Task: estimate the DFT (r2SCAN) result for LiScS2 (R-3m).
Answer: electronic part of the relative permittivity at the r²SCAN level 6.22

Q: What does DFT (r2SCAN) give for ZrLi$_{2}$Sb$_{2}$ (P-3m1)?
A: The crystal density is 5.02 g/cm³, the E$_{compound}$ − E$_{competing}$ phases is 25 meV atom⁻¹, the atomisation energy per atom is 3.50 eV atom⁻¹ and the N(E$_{F}$) is 0.16 per eV per atom.

Task: estimate the PBEsol+DMFT at 600 K result for ZnFeMoO4 (Imma) (double counting: following, kelvin: 600).
Answer: magnetic-ion share of the DOS at whichever edge of that gap has the smaller share 72 %

Q: What does DFT (r2SCAN) give for ScTb$_{3}$S$_{6}$ (C2/m)?
A: The V/N is 22.1 Å³ per atom.

Task: estimate the the Hubbard-I limit (on PBEsol, with multiplets scaled to measurement) result for Tl$_{5}$Sm$_{3}$ (Cmcm).
Answer: valency of the f-element ion within the Hubbard-I approximation 3 and valence-band-to-f charge-transfer energy in the Hubbard-I approximation 0.7 eV

Task: estimate the DFT (r2SCAN) result for Rh$_{5}$Sr$_{2}$B$_{4}$ (Fmmm).
Answer: formation energy -0.64 eV atom⁻¹

Task: estimate the r2SCAN+rVV10 result for Pb$_{2}$EuCaLi$_{4}$ (P4/mmm).
Answer: K$_{0}$ 34 GPa

Q: What does r2SCAN+rVV10 give for tin(II) oxide (Pca2$_{1}$)?
A: The magnetization M is 0.00 μB per atom.